| formula | space group | case | lab value | theory | remark | result |
|---|---|---|---|---|---|---|
| GeSSe | - | sheet | - | GLLB-SC | - | hole effective mass mh* harmonically averaged over directions 0.643 m_e |
| Al4PAs3 | Pmm2 | - | - | PBEsol | doubtful | hole effective mass mh* harmonically averaged over directions 0.277 m_e |
| MoWS4 | - | two-dimensional (2D) nanosheet, uniaxial strain εyy = +1.5%, y in-plane and ⊥ shortest lattice vector | - | PBEsol | doubtful | hole effective mass mh* harmonically averaged over directions 0.473 m_e |
| tetragonal NbYMg4O8 | No. 82 | - | - | PBE | - | hole effective mass mh* harmonically averaged over directions 3.917 m_e |
| trigonal Na2BiAsSnS6 | No. 143 | - | - | LDA | - | hole effective mass mh* harmonically averaged over directions 0.873 m_e |
| CaMg2Bi2 | P-3m1 | +0.5% biaxial strain in the (0001) plane | unstrained CaMg2Bi2 (P-3m1): hole mass = 0.46 m_e (single crystal, density-of-states mass from room-temperature Seebeck and Hall data) | PBE | - | hole effective mass mh* harmonically averaged over directions 0.095 m_e |
| trigonal AlBN2 | No. 156 | - | - | WC | - | hole effective mass mh* harmonically averaged over directions 0.832 m_e |
| tetragonal ZrOS | - | +0.75% (001) biaxial strain | - | r2SCAN | - | hole effective mass mh* harmonically averaged over directions 0.488 m_e |
| tetragonal InScY2N4 | No. 119 | - | - | PBEsol | - | hole effective mass mh* harmonically averaged over directions 0.408 m_e |
| Mg5Sn2O7 | C2/m | on the lattice of Mg5Zn2O7 | - | r2SCAN | - | hole effective mass mh* harmonically averaged over directions 0.744 m_e |
| CdCl2 | - | two-dimensional (2D) nanosheet | - | GLLB-SC | doubtful | hole effective mass mh* harmonically averaged over directions 1.336 m_e |
| cubic TiO2 | No. 227 | pressure: 3 GPa | TiO2 (anatase, I41/amd) at ambient pressure: hole mass = 0.8 m_e (298 K) | GFN1-xTB (tight binding) | doubtful | hole effective mass mh* harmonically averaged over directions 2.177 m_e |
| Al2PSb | R3m | +2.4% shear strain between [1-100] and [11-20] | - | PBE | doubtful: the gap is so narrow that the bands may be inverted | hole effective mass mh* harmonically averaged over directions 0.220 m_e |
| tetragonal HfGeO4 | No. 119 | - | - | MS2 | - | hole effective mass mh* harmonically averaged over directions 3.485 m_e |
| cubic Ga3AlP4 | No. 215 | lattice parameters set to AlIn3P4 values | - | LDA | - | hole effective mass mh* harmonically averaged over directions 0.143 m_e |
| monoclinic CdSr2TeO6 | No. 12 | lattice parameters set to Sr2MgTeO6 values | - | PBEsol | doubtful | hole effective mass mh* harmonically averaged over directions 0.940 m_e |
| triclinic SnC8Si | No. 1 | P1 site ordering, fraction of unlike pairs = 80% | - | r2SCAN | - | hole effective mass mh* harmonically averaged over directions 0.642 m_e |
| monoclinic ScLuSi2O7 | No. 5 | +3% (001) biaxial strain | - | vdW-DF-cx | doubtful | hole effective mass mh* harmonically averaged over directions 2.071 m_e |
| tetragonal PbCdO2 | No. 129 | - | - | LDA | doubtful | hole effective mass mh* harmonically averaged over directions 0.949 m_e |
| tetragonal WZrO5 | No. 107 | - | - | PBEsol | doubtful | hole effective mass mh* harmonically averaged over directions 1.547 m_e |
| ZrHfS4 | - | two-dimensional (2D) nanosheet, uniaxially strained by +2.4% along a shortest lattice vector, transverse dimensions unchanged | - | PBEsol | - | hole effective mass mh* harmonically averaged over directions 0.240 m_e; strain-induced change in total energy 5.124 meV atom⁻¹; uniaxial stress (tension positive) 1.839 N/m |
| monoclinic SnSi5C6 | No. 8 | - | - | GFN1-xTB (tight binding) | - | hole effective mass mh* harmonically averaged over directions 0.889 m_e; Hill shear modulus 124.2 GPa; aggregate Young's modulus Y (VRH) 307.8 GPa |
| tetragonal PbCsClBr2 | No. 123 | - | - | PBEsol | - | hole effective mass mh* harmonically averaged over directions 0.183 m_e |
| orthorhombic TiHfSr2O6 | No. 25 | +3% (001) biaxial strain | - | PBE | - | hole effective mass mh* harmonically averaged over directions 1.491 m_e |